Calculated properties

trigonal SnAu₂Ag₂ (space group P3m1, trigonal) / MS0 / volume: 20.1 Å³ per atom
orthorhombic Ti₄HfN₅ (space group Immm, orthorhombic) / r2SCAN / volume: 10.0 Å³ per atom
tetragonal Al₂CoRh (space group P4/mmm, tetragonal), P4/mmm-ordered, unlike-pair fraction 33% / PET-OMat-S (machine-learned potential) / volume: 12.6 Å³ per atom
monoclinic C₆H₆N₂OS₂ (space group P2₁, monoclinic) / PBEsol+D3(BJ) / volume: 10.6 Å³ per atom [observed: volume 11.79 Å³/atom (203 K, diffraction)]
orthorhombic FeV₁₅ (space group Cmmm, orthorhombic), at a pressure of 16 GPa / PET-MAD-S 1.6 (machine-learned potential) / volume: 11.9 Å³ per atom
C38H22 (space group P21/c), at 2 GPa / HSE06+D3 / volume: 9.3 Å³ per atom [observed: C38H22 (P21/c) at ambient pressure: volume 10.64 Å³/atom (173 K, diffraction)]
orthorhombic TiHfSi₄ (space group F222, orthorhombic), biaxial ε∥ = -2.4%, (001) plane / PBEsol / volume: 14.2 Å³ per atom
tetragonal Li₄Rb₃KTe₄ (space group I4mm, tetragonal) / PET-MAD-S 1.6+D3(BJ) (machine-learned potential) / volume: 30.7 Å³ per atom
tetragonal ZrYGe (space group I4/mmm, tetragonal) / PBEsol / volume: 22.1 Å³ per atom
SrHgGeSe4 (space group Ama2), at 1 GPa / r2SCAN / volume: 27.7 Å³ per atom [observed: SrHgGeSe4 (Ama2) at ambient pressure: volume 27.61 Å³/atom (293 K, diffraction)]
C28H14O6 (space group P21/c) / rVV10 (remark: doubtful: the cell isn't fully relaxed) / volume: 9.7 Å³ per atom [observed: volume 10.24 Å³/atom (diffraction)]
tetragonal AlGaCo₄Ti₂ (space group I-4m2, tetragonal) / PBEsol / volume: 12.0 Å³ per atom
Hf3VC3N (space group R3m) / r2SCAN / volume: 11.4 Å³ per atom
orthorhombic W₃Ta₂N₅ (space group Amm2, orthorhombic), at a pressure of 2.5 GPa / PBEsol / volume: 10.2 Å³ per atom
hexagonal Pd₂ZrZn (space group P6₃/mmc, hexagonal) / vdW-DF-cx / volume: 16.7 Å³ per atom
cubic TiSnBr₆ (space group Fm-3m, cubic) / LDA / volume: 37.9 Å³ per atom
Ti2PtCuAl2 (space group P-6m2), -0.8% uniaxial strain along [1-100] / CHGNet 0.3.0 (machine-learned potential) / volume: 15.2 Å³ per atom
monoclinic BiZnMgSbN₄ (space group Pc, monoclinic), biaxial ε∥ = +2%, (001) plane / PBEsol / volume: 14.9 Å³ per atom
trigonal dibismuth triselenide (space group P31c, trigonal), biaxial ε∥ = -1%, (10-10) plane / GFN1-xTB (tight binding) / volume: 24.8 Å³ per atom [observed: unstrained Bi2Se3 (R-3m): volume 28.38 Å³/atom (diffraction)]
CdHg2S2Se (space group Cmc21) / HSE06 / volume: 27.0 Å³ per atom
monoclinic ZnCu₂GeTe₄ (space group C2, monoclinic) / PBEsol / volume: 26.6 Å³ per atom
orthorhombic CuRu₄ (space group Immm, orthorhombic), biaxial ε∥ = -1.2%, (001) plane / PBEsol / volume: 12.9 Å³ per atom
manganese aluminium boride MAB phase (space group Cmmm, orthorhombic), +2% axial strain in the [001] direction / CHGNet 0.3.0 (machine-learned potential) / volume: 9.4 Å³ per atom [observed: unstrained Mn2AlB2 (Cmmm): volume 9.35 Å³/atom (diffraction)]
InCoS2 (space group P63/mmc) / MACE-MPA-0 (machine-learned potential) / volume: 19.3 Å³ per atom
tetragonal titanium(III) phosphide (space group I4₁md, tetragonal) / SevenNet-l3i5 (machine-learned potential) / volume: 15.4 Å³ per atom
Sc4InGa2N7 (space group R-3m), at 4.5 GPa / r2SCAN / volume: 10.8 Å³ per atom
IrNiCoCu (space group P3m1) / r2SCAN / volume: 12.2 Å³ per atom
tetragonal CuBaPO₄ (space group I-4, tetragonal) / r2SCAN0 / volume: 16.5 Å³ per atom
B20-type manganese monogermanide, -1.5% axial strain in the [001] direction / PBEsol / volume: 12.7 Å³ per atom
tetragonal Bi₅GeS₄ (space group I4/m, tetragonal) / PBEsol / volume: 25.3 Å³ per atom
trigonal CrLiCs₂F₆ (space group P-3m1, trigonal) / SevenNet-l3i5 (machine-learned potential) / volume: 18.2 Å³ per atom
hexagonal Al₂Ag₃Sr (space group P6/mmm, hexagonal), +3% axial strain in the [0001] direction / MACE-MPA-0 (machine-learned potential) / volume: 21.6 Å³ per atom